## ZnGa₂S₂Te₂ (P1), neutral zinc vacancy (V_Zn), supercell size: 35 atoms, reference: pure elements
LDA results
remark: doubtful: it includes the strain energy of another functional's geometry
formation enthalpy: 2.28 eV

## UPd₅Al₂ (I4/mmm), substitutional tin impurity at the aluminum site (Sn_Al), doped with 12.5% tin
PBEsol results
density of states within about 0.4 eV of the Fermi energy: 1.006 states/eV per atom
degree of spin polarisation around E_F: 73.82 %
total spin moment m_s of the cell: 8.392 μB
largest atomic spin magnetic moment: 1.931 μB

## W₆IrCo (Pm3̄)
r2SCAN results
a-axis length: 4.950 angstrom

## BaBiS2F (P4/nmm), (100) surface, 8.4 Å film
PBEsol results
ionization potential (IP): 5.08 eV

## Zr₄PN₂ (Cmcm)
MS-PBEl results
density of states within about 0.4 eV of the Fermi energy: 0.443 states/eV per atom

## HfZr₃Bi₄ (Pmmn), substitutional magnesium impurity at the bismuth site (Mg_Bi) (site 1 of 3), substitution level 1/16
PBEsol results
substitutional energy: 1.00 eV

## Ra₂CaWO₆ (Fm3̄m), (110) surface plane, film thickness 6.0 Å
r2SCAN results
ionization potential (IP): 5.08 eV

## TaVGe (P6̄2m)
PBEsol+DMFT results
maximum long-time d-shell magnetic moment in the paramagnetic phase: 0.639 μB
highest instantaneous on-site magnetic moment of the d electrons: 1.950 μB
mass enhancement m*/m: 1.481

## CaNb₂Ru₃ (P4/mmm), substitutional zirconium impurity at the niobium site (Zr_Nb), substitution level 1/8
r2SCAN results
density of states within about 0.4 eV of the Fermi energy: 0.432 states/eV per atom

## Ti₃AgCu₄ (Pmm2), neutral copper vacancy (V_Cu) (next to 4 Ag, 6 Cu and 2 Ti), supercell size: 32 atoms, reference: pure elements
optB86b-vdW results
remark: doubtful: it includes the strain energy of another functional's geometry
formation enthalpy: 1.04 eV

## Ta₂NbW₉ (Immm)
PET-MAD-S 1.6 (machine-learned potential) results
Θ_D (elastic): 317.9 K

## Ba₂SrMg (P4/mmm), (110) surface plane, film thickness 9.2 Å
MS0 results
remark: doubtful: it includes the strain energy of another functional's geometry
γ_surf: 0.37 J m-2

## L10 NiFe (P4/mmm)
BEEF-vdW results
density of states within about 0.4 eV of the Fermi energy: 0.754 states/eV per atom
degree of spin polarisation around E_F: -47.66 %
largest atomic spin magnetic moment: 2.655 μB
expt.: NiFe (alloy, Fm-3m): ordered moment 2.6 μB (for Fe, neutron diffuse scattering)

## VPt₄Pd₂ (C2/m), (110) surface plane, film thickness 7.0 Å
r2SCAN results
γ_surf: 1.90 J m-2

## Al2Te2BrI (P1)
r²SCAN+D3(BJ) results
hole eff. mass (directional harmonic avg.): 0.676 m0

## BaMnAs₂O₈ (C2/m), (100) surface plane, film thickness 4.0 Å
PBEsol results
remark: not the ground state
ionization potential (IP): 6.49 eV